Simulation summary

Formula; Symmetry; Case; Method; Result; measured
AgBi2Se3Cl; P21/m; -; HSE06 hybrid DFT; theoretical E_g (direct) 1.65 eV; -
Hf3AlB8; P6/mmm; -; phonons alone in r2SCAN, at 300 K; electron λ_mfp (300 K, r2SCAN) 22.0 nm; -
Fe6Ga5; C2/m; (021)-oriented surface; r2SCAN meta-GGA; E_vac − E_F 4.46 eV; -
Hg2GeSe4; I-4; -; HSE06, on the structure from r2SCANh; HSE06 electronic dielectric constant 8.17; -
Zr5O2; C2/m; -; r2SCAN meta-GGA; "electrical resistivity due to phonon scattering at room temperature in the direction of highest conductivity, calculated with r²SCAN 45.20 micro-ohm cm; ρ_max/ρ_min over crystal directions in r2SCAN 2.19; electrical resistivity due to phonon scattering at 77 K, calculated with Ziman's formula and the r2SCAN functional 8.24 micro-ohm cm; r2SCAN relative temperature coefficient of the electron-phonon resistivity, d(ln ρ)/dT, at room temperature 0.383 % per K; Drude mean free time of electrons at room temperature from the r2SCAN functional 12.3 fs; plasma energy ħω_p (r2SCAN) 2.48 eV"; -
Cs2TlMoF6; Fm-3m; -; r2SCAN+U; average volume per atom 20.9 Å^3/atom; volume = 20.72 Å³/atom (diffraction)
Tb7NiI12; R-3; -; r2SCAN meta-GGA; average volume per atom 37.2 Å^3/atom; -
PbTi2O6; C2/m; -; r2SCAN meta-GGA; ε_∞ (r2SCAN) 6.50; -
LiCaAs; Pnma; -; r2SCAN meta-GGA; "density 3.30 g/cm^3; E_hull (compound itself excluded from the hull) -81 meV per atom; cohesion energy 3.41 eV per atom"; -
monoclinic hafnium dioxide; -; -; GLLB-SC; theoretical minimum direct gap minus fundamental gap from GLLB-SC 0.06 eV; -
Ti2VO4; C2/m; -; r2SCAN+U; energy of the lowest non-ferromagnetic order relative to the ferromagnetic state -123 meV per magnetic atom; -
Fe2AlO2(BO3); Pbam; -; Boltzmann equation in the hybrid HSE06; "off-diagonal share of the lattice thermal conductivity at room temperature in an HSE06 BTE calculation 10.11 %; mean relative phonon linewidth at room temperature (BTE, HSE06) 1.91 %"; -